{"compound": "MgInGaS4", "space_group": "P4122", "method": "r2SCAN+rVV10", "shear modulus [GPa]": 38, "E [GPa]": 99}
{"compound": "HfO2", "space_group": "Pbca, no. 61", "measured": "HfO2 (P21/c): shear modulus 109.2 GPa (powder, sonic resonance at room temperature), Young's modulus 283.6 GPa (powder, sonic resonance at room temperature)", "method": "DFT-r2SCAN", "shear modulus [GPa]": 81, "E [GPa]": 213}
{"compound": "LaAsS", "space_group": "Pnma, no. 62", "method": "r2SCAN+rVV10", "shear modulus [GPa]": 46, "E [GPa]": 115}
{"compound": "Ba24ThZr2RuO32", "space_group": "P4/mmm, no. 123", "method": "DFT-r2SCAN", "shear modulus [GPa]": 38, "E [GPa]": 97}
{"compound": "ScFe3Si2", "space_group": "P6/mmm, no. 191", "method": "DFT-r2SCAN", "shear modulus [GPa]": 105, "E [GPa]": 256}
{"compound": "KLa12BiSn2O24", "space_group": "R3", "method": "DFT-r2SCAN", "shear modulus [GPa]": 35, "E [GPa]": 94}
{"compound": "LaHfSb", "space_group": "I4/mmm, no. 139", "method": "DFT-r2SCAN", "shear modulus [GPa]": 40, "E [GPa]": 101}
{"compound": "orthorhombic GeS", "space_group": "Pnma, no. 62", "method": "DFT-r2SCAN", "shear modulus [GPa]": 19, "E [GPa]": 44}
{"compound": "Ta6S", "space_group": "C2/c, no. 15", "method": "DFT-r2SCAN", "shear modulus [GPa]": 82, "E [GPa]": 217}
{"compound": "Pd4Pt4BiS", "space_group": "I4/mmm, no. 139", "method": "DFT-r2SCAN", "shear modulus [GPa]": 31, "E [GPa]": 82}
{"compound": "MnScHf3N5", "space_group": "P3m1, no. 156", "method": "DFT-r2SCAN", "shear modulus [GPa]": 115, "E [GPa]": 293}
{"compound": "BeHf5N3", "space_group": "P3m1, no. 156", "method": "DFT-r2SCAN", "shear modulus [GPa]": 132, "E [GPa]": 323}
{"compound": "Ca4NbO4", "space_group": "I4/mmm, no. 139", "method": "DFT-r2SCAN", "shear modulus [GPa]": 77, "E [GPa]": 191}
{"compound": "TaGa2Al", "space_group": "I-4m2, no. 119", "method": "DFT-r2SCAN", "shear modulus [GPa]": 105, "E [GPa]": 254}
{"compound": "K2Os2O9", "space_group": "P-1, no. 2", "method": "r2SCAN+U", "shear modulus [GPa]": 11, "E [GPa]": 30}
{"compound": "Li2CaMgAl2N4", "space_group": "Pc", "method": "DFT-r2SCAN", "shear modulus [GPa]": 67, "E [GPa]": 166}
{"compound": "Sc2HfN3", "space_group": "P-3m1, no. 164", "method": "DFT-r2SCAN", "shear modulus [GPa]": 177, "E [GPa]": 424}
{"compound": "V3Fe3Si2", "space_group": "R32, no. 155", "method": "DFT-r2SCAN", "shear modulus [GPa]": 109, "E [GPa]": 270}
{"compound": "Ni3Ta7O20", "space_group": "P-1", "method": "DFT-r2SCAN", "shear modulus [GPa]": 85, "E [GPa]": 220}
{"compound": "MoTeO6", "space_group": "R-3, no. 148", "method": "r2SCAN+U", "shear modulus [GPa]": 105, "E [GPa]": 218}
{"compound": "La2CuAl3", "space_group": "P6/mmm", "method": "DFT-r2SCAN", "shear modulus [GPa]": 41, "E [GPa]": 100}
{"compound": "CaMgNi4", "space_group": "F-43m, no. 216", "method": "DFT-r2SCAN", "shear modulus [GPa]": 56, "E [GPa]": 145}
{"compound": "Re2RuC", "space_group": "P-6m2, no. 187", "method": "DFT-r2SCAN", "shear modulus [GPa]": 246, "E [GPa]": 610}
{"compound": "Ba6La3Cu6Ta3O25", "space_group": "Pmmm", "method": "DFT-r2SCAN", "shear modulus [GPa]": 83, "E [GPa]": 209}
{"compound": "Mg3Ga10As12", "space_group": "P3m1, no. 156", "method": "DFT-r2SCAN", "shear modulus [GPa]": 40, "E [GPa]": 101}
{"compound": "RaLa9Ge2S8", "space_group": "P4/nmm", "method": "DFT-r2SCAN", "shear modulus [GPa]": 35, "E [GPa]": 90}
{"compound": "LiCuVO4", "space_group": "Imma", "method": "r2SCAN+U", "shear modulus [GPa]": 52, "E [GPa]": 134}
{"compound": "HfMo6S14I4Br2Cl6", "space_group": "C2/m, no. 12", "method": "r2SCAN+rVV10", "shear modulus [GPa]": 9, "E [GPa]": 25}
{"compound": "CaSc2O3F", "space_group": "Cmcm, no. 63", "method": "DFT-PBEsol", "shear modulus [GPa]": 74, "E [GPa]": 188}
{"compound": "IrGe2", "space_group": "I41/acd", "method": "DFT-r2SCAN", "shear modulus [GPa]": 65, "E [GPa]": 173}
{"compound": "HgBe2Te3", "space_group": "Pmn2_1, no. 31", "method": "r2SCAN+rVV10", "shear modulus [GPa]": 29, "E [GPa]": 73}
{"compound": "Li11Ga4C24", "space_group": "P-3m1, no. 164", "method": "r2SCAN+rVV10", "shear modulus [GPa]": 74, "E [GPa]": 182}